Simulation summary

r2SCAN+D3(BJ) predicts that trigonal HgB2C8N8 (P-3m1, No. 164) (on the lattice of ZnB2C8N8) has a Hill-averaged shear modulus GH of 5.43 GPa, an E_Hill of 15.42 GPa, an elastic stiffness coefficient c11 of 36.36 GPa, an elastic stiffness coefficient c12 of 26.66 GPa and an elastic stiffness coefficient c13 of 27.37 GPa.

r2SCAN+D3(BJ) gives monoclinic ordered TaTe1.75S0.25 (Pm, No. 6) (+3% biaxial strain in the (001) plane) a maximum distance from Ta to its first-shell neighbors of 2.847 Å and a strain perpendicular to the (001) plane of -1.838 %.

DFT (PBEsol) predicts that rhombohedral HfNb4CN4 (R3m, No. 160) has a V/N of 10.8 Å^3/atom.

N12 predicts that monoclinic Ta9Ir (C2/m, No. 12) (-2% uniaxial strain along [010]) has a density of electronic states g(E) within roughly 0.2 eV on either side of the Fermi level of 0.926 states/eV per atom.

DFT (PBEsol) gives CuBC4N4 (P-43m) (remark: doubtful) a harmonic average of the effective mass of holes over crystal directions of 3.618 m0.

SCAN gives tetragonal Li4Zn3 (I4/mmm, No. 139) a density of electronic states g(E) within roughly 0.2 eV on either side of the Fermi level of 0.329 states/eV per atom.

DFT (PBEsol) gives tetragonal LaNi2S4 (I4_1/a, No. 88) (spins ferromagnetic) a cell length a of 6.726 Å, a length of lattice vector c of 11.46 Å, a mass density of 4.927 g/cm3 and a ⟨dNN⟩ of 2.275 Å.

TASK predicts that Mg3BN3 (P4/mmm) (+2% biaxial strain in the (001) plane) has a threshold energy for strong absorption (10 per micrometer) of 4.490 eV, a power reflection coefficient at 589 nm of 11.81 %, an index of refraction n for 589 nm light of 2.046, an absorption index k at 589 nm of 0.046, an index of refraction n for 193 nm light of 2.244 and an absorption index k at 193 nm of 0.445.

DFT (PBEsol) predicts that MgTaAu6 (P4/mmm) has a bulk modulus B0 of 154 GPa.

DFT (r2SCAN) predicts that Zr3GaC (Cmcm) has a cell length a of 3.421 Å, a b-axis length of 11.53 Å, a length of lattice vector c of 9.038 Å, a mass density of 6.621 g/cm3 and a ⟨dNN⟩ of 2.418 Å.

MS1 gives trigonal CsYCdCl6 (P312, No. 149) a V/N of 36.2 Å^3/atom.

r2SCAN+D3(BJ) predicts that CClN (Pmmn) (at 4.5 GPa) has a V/N of 15.4 Å^3/atom. Experiment gives CClN (Pmmn) at ambient pressure a volume of 21.63 Å³/atom (diffraction).

DFT (PBEsol) gives orthorhombic ordered Mg0.2Cd0.4Zn0.4O (C222, No. 21) an effective mass of electrons of 0.12 m0.

r2SCAN-L gives Li3VO4 (I-42m) an E_f of -2.51 eV per atom.

DFT (PBEsol) predicts that trigonal BaScO6I (P312, No. 149) has an E_f of -2.09 eV per atom.

DFT (PBEsol) predicts that monoclinic MgZrSi2O7 (C2, No. 5) has an E_f of -3.06 eV per atom.

hybrid DFT (HSE06) predicts that orthorhombic FrKMnF5 (Pmmm, No. 47) (+3.6% shear strain between [001] and [100]) (remark: doubtful) has an effective mass of electrons of 8.33 m0.

DFT (r2SCAN) predicts that orthorhombic Ag2Cu4Al (Imm2, No. 44) has an E_f of 0.02 eV per atom.

PBE0 predicts that LaMoSbO6 (P312) has a V/N of 14.5 Å^3/atom.

DFT-LDA predicts that W2ReS4Se2 (Cm) (at 4 GPa) has a density of electronic states g(E) within roughly 0.2 eV on either side of the Fermi level of 0.447 states/eV per atom.

DFT (PBEsol) predicts that orthorhombic Nb3Cr2Mo3 (Immm, No. 71) has a Debye temperature from elastic constants of 441.8 K.

SevenNet-0 (machine-learned potential) predicts that tetragonal Sr4OSe3 (P4/mmm, No. 123) has a minimum optical phonon frequency ω_min at the Γ point (imaginary modes negative) of -136.6 cm⁻¹.

DFT (r2SCAN) gives orthorhombic TiAs4 (Cmmm, No. 65) (remark: doubtful: it includes the strain energy of another functional's geometry) an E_f of -0.24 eV per atom.

DFT (r2SCAN) gives rhombohedral NaRuBiSbO6 (R3, No. 146) a cell length a of 5.430 Å, a length of lattice vector c of 15.44 Å, a mass density of 6.959 g/cm3, a ⟨dNN⟩ of 2.071 Å, a shortest center-to-vertex distance in the Na coordination polyhedron of 2.251 Å and a maximum distance from Na to its first-shell neighbors of 2.251 Å.